First-principles data

Br7 Sb3 Te1 in P3m1 by HSE06 => computed energy gap 2.3 eV
In3AsSe3 in Cm by G₀W₀@r2SCAN (with r2SCAN's spin-orbit coupling added) => computed offset of the smallest direct gap above the band gap in G0W0 with SOC 0.00 eV
SrBr2 in Pa-3, (201) surface by r2SCAN+rVV10 => surface energy σ 0.3 J/m2
As1 Na1 P5 Pd3 in P2$_1$/c by PBEsol => volume 17 A^3/atom
Cu1 Ir1 Ni6 in P4/nmm by r2SCAN => elastic shear modulus 101 GPa, Young's modulus of elasticity 264 GPa
Ba1 Ga4 Ir1 in Pmma by r2SCAN => incompressibility 62 GPa
Ca2SnTe3 in P-3m1 by r2SCAN => volume 33 A^3/atom
Al2 As3 In1 in Cc, point defect Hf$_{\mathrm{Al}}$ by the study of a defect in HSE06 (with r2SCAN+rVV10's lattice and size correction) => hafnium donor binding energy below the conduction band edge with the HSE06 hybrid functional 0.38 eV, deepest defect level from the nearest band edge (HSE06) 0.38 eV
Bi1 H2 O4 Sc1 in Cm by r2SCAN+D4 => heat of formation -1.9 eV/atom
Al2 Ir1 Pd2 Sb1 in P4/nmm by PBEsol => ρ$_{calc}$ 9.87 g/cm^3, formation energy with respect to competing phases 71 meV atom⁻¹, electronic density of states at the Fermi level N(E$_F$) 0.27 per eV per atom
V4Mn3Cu in Pmma by r2SCAN => heat of formation -0.1 eV/atom
B8 Ca23 O24 Pt1 Sb8 in P3 by r2SCANh => volume 18 A^3/atom
Hf1 Mn4 O24 Sc3 Ti8 in R3, neutral point defect V$_{\mathrm{O}}$ by r2SCAN => change in total supercell magnetisation on introducing a vacancy 0.00 μ_B
Ga1 Re1 Si1 in Fdd2 by HSE06 => computed E$_g$^dir 1.08 eV, computed SOC-corrected band gap 0.78 eV
Be3 Li1 Na1 O4 in P$\bar{1}$ by r2SCAN => incompressibility 146 GPa
C1 Ga2 Ir1 Ni6 Zn3 in Pmmm by r2SCAN => heat of formation -0.2 eV/atom
N5 Th4 Ti1 in Pmmn by r2SCAN => volume 16 A^3/atom
Hf1 Pt1 Sn1 in F$\bar{4}$3m by r2SCAN+rVV10 => volume 21 A^3/atom; vs measured: volume = 20.94 Å³/atom (diffraction)
Ag1 Cs1 S1 Te2 Zr1 in Pnma, (100) facet by r2SCAN+rVV10 => ionization potential (IP) 1.7 eV
Co2 Ge1 Zr1 in Pnma by r2SCAN => ρ$_{calc}$ 8.11 g/cm^3, formation energy with respect to competing phases 161 meV atom⁻¹, E$_{coh}$ 5.11 eV/atom, electronic density of states at the Fermi level N(E$_F$) 0.36 per eV per atom
RbAlTiO4 in P21/m by r2SCAN+rVV10 => elastic shear modulus 42 GPa, Young's modulus of elasticity 110 GPa
TlSbO2 in C2/c by the study of doping limits (r2SCAN+rVV10, against HSE06's band edges) => p-type doping limit above the VBM 0.52 eV, depth of the n-type pinning level below the bottom of the conduction band -0.12 eV, lower of the n-type and p-type doping limits -0.12 eV
Bi8 Mn9 in P$\bar{6}$m2 by r2SCAN => ρ$_{calc}$ 8.92 g/cm^3, E$_{coh}$ 2.79 eV/atom, electronic density of states at the Fermi level N(E$_F$) 0.396 per eV per atom
Nd2 O4 Pd1 in Cmce by the study of doping limits (r2SCAN, against HSE06's band edges) => p-type doping limit above the VBM 0.65 eV, depth of the n-type pinning level below the bottom of the conduction band -0.43 eV
Ag1 Al1 S6 Te2 Zn6 in Cm by r2SCAN => heat of formation -0.8 eV/atom
Cs1 Ge2 Ir4 La1 Si2 in P4mm, (001) facet by r2SCAN => surface energy σ 0.3 J/m2
Cd2 Cl6 Cs1 Rb1 in Pmn2$_1$ by HSE06 => computed E$_g$^dir 3.35 eV, computed SOC-corrected band gap 3.34 eV
Bi1 O2 S1 Sb1 in P2$_1$/m by r2SCAN+D4 => ρ$_{calc}$ 6.56 g/cm^3, formation energy with respect to competing phases 30 meV atom⁻¹
NbFeSn in P-62m by r2SCAN (remark: the magnetic order is undecided) => magnetic moment 0.1 μB/atom
pyrochlore scandium disilicate in Fd$\bar{3}$m by r2SCAN => ρ$_{calc}$ 4.28 g/cm^3, formation energy with respect to competing phases 68 meV atom⁻¹, E$_{coh}$ 6.76 eV/atom; vs measured: density = 4.28 g/cm³ (pyrochlore)
Sc2CoGa in Fm-3m by r2SCAN => elastic shear modulus 58 GPa, Young's modulus of elasticity 144 GPa
B1 Cd4 H4 I7 in P3m1 by r2SCAN+rVV10 => incompressibility 17 GPa